{"formula": "Cd6Cu", "sg": "R-3", "case": "on the lattice of Ag6Cu", "xc": "HSE", "calculated electronic band gap [eV]": 0.00}
{"formula": "AuAg7Ca2P4", "sg": "Pm", "case": "biaxial ε∥ = -2.4%, (001) plane", "xc": "HSE", "calculated electronic band gap [eV]": 0.00}
{"formula": "Fe2Ti3Zr6Hf3Se4", "sg": "P31m", "case": "at 3 GPa", "xc": "HSE12+SOC", "calculated electronic band gap [eV]": 0.00}
{"formula": "C6H6In2F2O4", "sg": "P-1", "case": "at 1 GPa", "xc": "DFT-LDA", "calculated electronic band gap [eV]": 3.17}
{"formula": "Rh5Cu3", "sg": "Cmmm", "case": "on the lattice of Pt5Cu3", "xc": "GAM", "calculated electronic band gap [eV]": 0.00}
{"formula": "Zn2MgO3", "sg": "I-4m2", "case": "+2% equibiaxial strain in (110), other strain components zero", "experiment": "Zn2MgO3 (alloy, P63mc): band gap 3.99 eV (film, optical transmission)", "xc": "GW (G₀W₀@PBEsol)", "calculated electronic band gap [eV]": 2.79}
{"formula": "Au2HgSiSSe3", "sg": "Cm", "xc": "r2SCAN-L", "calculated electronic band gap [eV]": 0.59}
{"formula": "In4Ga3As4Sb3", "sg": "R3m", "case": "+2% equibiaxial strain in (0001), other strain components zero", "xc": "HSE", "calculated electronic band gap [eV]": 0.19}
{"formula": "Sn4NiPd", "sg": "P4/mmm", "xc": "HSE", "calculated electronic band gap [eV]": 0.00}
{"formula": "W3Ti2Ta3", "sg": "Immm", "xc": "HSE", "calculated electronic band gap [eV]": 0.00}
{"formula": "Mn2Mo3Pt2Ni3", "sg": "P4/mmm", "case": "-1% biaxial strain in the (110) plane", "xc": "BEEF-vdW", "calculated electronic band gap [eV]": 0.00}
{"formula": "NiBeMg5Se8", "sg": "Immm", "xc": "r²SCAN", "calculated electronic band gap [eV]": 0.16}
{"formula": "ZrIr2Co", "sg": "P4/mmm", "case": "-3.6% biaxial strain in the (100) plane", "xc": "r²SCAN", "calculated electronic band gap [eV]": 0.00}
{"formula": "Li2Au2La", "sg": "I4/mmm", "case": "biaxial ε∥ = +0.8%, (001) plane", "xc": "HSE", "calculated electronic band gap [eV]": 0.00}
{"formula": "Hf3Te2", "sg": "I4/mmm", "case": "+1.2% biaxial strain in the (001) plane", "xc": "HSE12", "calculated electronic band gap [eV]": 0.00}
{"formula": "Pu", "sg": "Fddd", "case": "biaxial ε∥ = +3.6%, (010) plane", "experiment": "unstrained Pu (γ, orthorhombic, Fddd): band gap 0 eV (metallic, no gap)", "xc": "HISS", "remark": "doubtful: it relaxed to a cell whose proportions differ from the given one's by over 8%", "calculated electronic band gap [eV]": 0.00}
{"formula": "Al3Cu6Eu2Ba", "sg": "C2/m", "xc": "PBEsol+SOC", "calculated electronic band gap [eV]": 0.00}
{"formula": "C3H2F6O4S2", "sg": "P21", "case": "at 4 GPa", "xc": "rVV10", "calculated electronic band gap [eV]": 5.22}
{"formula": "GaAgS2", "sg": "R-3m", "case": "+0.75% shear deformation between [11-20] and [1-100]", "experiment": "unstrained GaAgS2 (I-42d): band gap 2.7 eV (300 K, thermal gap)", "xc": "HISS", "calculated electronic band gap [eV]": 2.09}
{"formula": "Ni3IrCa2P4", "sg": "P-4m2", "case": "at 4 GPa", "xc": "SG4", "calculated electronic band gap [eV]": 0.00}
{"formula": "WInN3", "sg": "Pmc21", "case": "in the YWN3 lattice", "xc": "r²SCAN", "calculated electronic band gap [eV]": 1.09}
{"formula": "Sc3InN4", "sg": "R3m", "case": "+3.6% equibiaxial strain in (0001), other strain components zero", "xc": "r²SCAN", "calculated electronic band gap [eV]": 1.94}
{"formula": "Rb4O8ICl3", "sg": "Imm2", "case": "ε_[010] = -2%, uniaxial", "xc": "GGA-PBEsol", "calculated electronic band gap [eV]": 1.39}
{"formula": "SnAgY", "sg": "P63mc", "case": "biaxial ε∥ = +1.2%, (0001) plane", "xc": "r²SCAN", "calculated electronic band gap [eV]": 0.00}